{"compound": "Ti2Nb", "space_group": "I4/mmm", "system": "(001) surface, 8.7 Å film", "lab value": "bulk Ti2Nb (phase not stated): band gap = 0 eV (a metal, no gap)", "method": "r2SCAN meta-GGA", "calculated bandgap [eV]": 0.0}
{"compound": "Ga2AlN2P", "space_group": "Imm2", "method": "DFT-LDA", "remark": "doubtful: the gap is so narrow that the bands may be crossed or inverted", "calculated bandgap [eV]": 0.1}
{"compound": "Ir2PdSi2", "space_group": "P4/mbm, No. 127", "system": "(100)-oriented surface, 14.0 Å film", "method": "r2SCAN meta-GGA", "calculated bandgap [eV]": 0.0}
{"compound": "Cu4Zn3Al2", "space_group": "P-3m1, No. 164", "system": "(10-10)-oriented surface, 10.8 Å film", "method": "r2SCAN meta-GGA", "calculated bandgap [eV]": 0.0}
{"compound": "Sc2PtSn", "space_group": "P4/mmm, No. 123", "method": "DFT (PBEsol)", "calculated bandgap [eV]": 0.0}
{"compound": "BaPtZn3", "space_group": "Cmc21, No. 36", "system": "(010)-oriented surface, 12.0 Å film", "method": "HISS", "calculated bandgap [eV]": 0.0}
{"compound": "Ba3AuAg3", "system": "film, in (100) orientation,, about 11 Å thick (on the ordered crystal's own axes)", "method": "HSE06 hybrid DFT", "calculated bandgap [eV]": 0.0}
{"compound": "Co2Al3Ga", "space_group": "Pn-3m, No. 224", "method": "SCAN", "calculated bandgap [eV]": 0.0}
{"compound": "K2CdO2", "space_group": "Pbcn", "system": "(010) surface, 6.1 Å film", "method": "HSE06 hybrid DFT", "remark": "doubtful: the cells may differ in a second way, such as a distortion that only some of them made, so their differences needn't come from the stated change", "calculated bandgap [eV]": 1.6}
{"compound": "BeZnSe2", "system": "film, in (010) orientation,, about 8 Å thick ({110} on the underlying cubic axes)", "method": "DFT (PBEsol)", "calculated bandgap [eV]": 2.5}
{"compound": "Nb6CP2", "space_group": "C2/m, No. 12", "method": "HSEsol", "calculated bandgap [eV]": 0.0}
{"compound": "Ag4Hg2Sn2SeS7", "space_group": "P1, No. 1", "method": "HSE06 hybrid DFT", "calculated bandgap [eV]": 1.0}
{"compound": "Cr4Ni", "space_group": "Fmmm, No. 69", "system": "(010)-oriented surface, 7.7 Å film", "method": "HSE12", "calculated bandgap [eV]": 0.0}
{"compound": "ScS", "space_group": "P63/mmc, No. 194", "system": "(10-10)-oriented surface, 6.1 Å film", "lab value": "bulk ScS (Fm-3m): band gap = 0 eV (a metal, no gap)", "method": "r2SCAN meta-GGA", "calculated bandgap [eV]": 0.0}
{"compound": "W7Ni6", "space_group": "R-3m, No. 166", "method": "HSE06 hybrid DFT", "calculated bandgap [eV]": 0.0}
{"compound": "Cs2AsP2", "space_group": "C2/m, No. 12", "method": "GW (G₀W₀@r2SCAN)", "calculated bandgap [eV]": 1.9}